Calculated properties

[BEEF-vdW] HfTi2SiC4 in P3m1: calculated energy band gap = 0.74 eV
[MS-B86bl] CaPbCdO2ICl in Cm: hole effective mass (harmonic mean over directions) = 1.341 m0, E_mix (ref. CaPbCdO₂Cl₂ and CaPbCdO₂I₂, both Cm) = -3.796 meV per atom
[MACE-MPA-0 (machine-learned potential)] GdSnN in P4/nmm (remark: without LO-TO splitting): highest optical phonon frequency at Γ = 480 cm-1
[HSE] A15 Cr₃Si: E_form = 0.44 eV/atom; vs observed: formation enthalpy -30 kcal/mol (298 K)
[HSE06+D3(BJ)] NbIO₄F₂ in P1: V/N = 14.8 Å^3/atom
[HSE06+D3(BJ)] SiSe₂ in P3̄m1: V/N = 20.1 Å^3/atom; vs observed: SiSe2 (Ibam): volume 28.28 Å³/atom (diffraction)
[r²SCAN] MnNi₅ in P4/mmm (remark: not the ground state): V/N = 11.1 Å^3/atom
[GGA-PBEsol] RbCdAs in P4/nmm: shear modulus (VRH average) = 15.18 GPa, Hill-averaged Young's modulus = 37.95 GPa, single-crystal elastic constant C11 = 61.33 GPa, single-crystal elastic constant C12 = 11.93 GPa, single-crystal elastic constant C13 = 14.30 GPa, single-crystal elastic constant C33 = 32.48 GPa
[LDA] Ga4AsSb3 in I-42m (remark: without LO-TO splitting): highest optical phonon frequency at Γ = 249 cm-1
[vdW-DF2] NaAlS₂ in R3̄m (remark: without LO-TO splitting): highest optical phonon frequency at Γ = 401 cm-1
[DD-RSH-CAM] LaYS₃ in Cmcm: calculated energy band gap = 1.93 eV; vs observed: LaYS3 (P21/m): band gap 2.0 eV (at an unstated temperature)
[r²SCAN] W5Ti3 in Pm: V/N = 16.2 Å^3/atom
[HSE06+D3(BJ)] In3Te4 in R-3m, -1% biaxial strain in the (0001) plane: V/N = 28.7 Å^3/atom
[PBEsol+SOC] CaMg₃La₂ in P4/mmm, on the lattice of SrMg3La2: average DOS within approximately ±0.2 eV of the Fermi level = 1.005 states/eV per atom
[GGA-PBEsol] BaAu2B2 in I4/mmm: bulk modulus B_0 = 66 GPa
[r²SCAN] In₃P₂As in P4̄m2: E_form = -0.38 eV/atom